Computed values

PET-OMAD-S (machine-learned potential) predicts that CaCu6Si2 (space group P4/mmm) (remark: without LO-TO splitting) has a highest optical phonon frequency at Γ of 389 cm⁻¹.

DFT (r2SCAN) predicts that Sc3CuO (space group Cmcm) (at 1.5 GPa) has an a of 3.285 Å, a b lattice parameter of 11.25 Å, a c-axis length of 8.629 Å, a ρ of 4.465 g/cm³, an avg. NN distance rNN of 2.341 Å and a minimum first-shell coordination distance d_min of Cu of 2.692 Å.

MACE-MPA-0 (machine-learned potential) predicts that PtCuPTe2 (space group Cmc21) (remark: without LO-TO splitting) has a highest optical phonon frequency at Γ of 296 cm⁻¹.

hybrid DFT (HSE06) gives a two-dimensional crystal of USbAsO6 (remark: doubtful) an electron affinity of 3.14 eV.

hybrid DFT (HSE06) predicts that PtCo2GeSi2 (space group Amm2) has a calculated band gap of 0.00 eV.

DFT (PBEsol) gives LiTiHf2O6 (space group I4/m) a calculated band gap of 0.00 eV.

DFT (r2SCAN) predicts that ordered Sn0.1875Ge0.75Si0.0625 (space group R3m) (-1.6% equibiaxial strain in (0001)) has an εzz (z normal to the (0001) plane) of 0.653 %.

DFT (r2SCAN) predicts that Cu2ZnTiS4 (space group Pmn21) has a mh* (harmonic average over directions) of 0.937 m₀.

DFT (PBEsol) gives Pd2Sn3 (space group P63/mmc) (-4.5% equibiaxial strain in (10-10)) a density of states N(E) averaged over approximately EF ± 0.2 eV of 0.311 states/eV per atom, a total energy per atom referenced to zero strain of 34.51 meV per atom and an average in-plane stress (tensile positive) of -5.862 GPa.

rev-vdW-DF2 predicts that ordered Hf0.6Ti0.4Se1.8Te0.2 (space group P3m1) (uniaxial [11-20] strain of -3%) (remark: doubtful: the average over energy may be far from the value at the Fermi level itself, and can even change the other way) has a density of states N(E) averaged over approximately EF ± 0.4 eV of 0.276 states/eV per atom.

hybrid DFT (HSE06) predicts that Pb7SnS6Se2 (space group C2/m) (-0.5% biaxial strain in the (100) plane) has a calculated minimum vertical band gap of 0.647 eV, a total energy per atom referenced to zero strain of 0.387 meV per atom and an average in-plane stress (tensile positive) of -0.423 GPa.

hybrid DFT (HSE06) gives B1 yttrium(III) nitride (-1.6% equibiaxial strain in (110)) a V/N of 14.2 A^3/atom. In the lab, unstrained YN (Fm-3m) shows a volume of 14.50 Å³/atom (diffraction).

DFT (r2SCAN) gives CaGa2 (space group R-3m) a calculated band gap of 0.00 eV.

hybrid DFT (HSE06) predicts that TiWSi4 (space group P4/nmm) (remark: doubtful: it includes the strain energy of another functional's geometry) has a formation energy from the elements of -0.38 eV/atom.

r2SCAN+D3(BJ) predicts that neon (Ne) (space group Fm-3m) (remark: doubtful: two programs disagree under rVV10) has a V/N of 17.3 A^3/atom.

DFT-LDA predicts that MnGe2 (space group I4/mcm) has a total magnetic moment per atom of 0.00 μB per atom.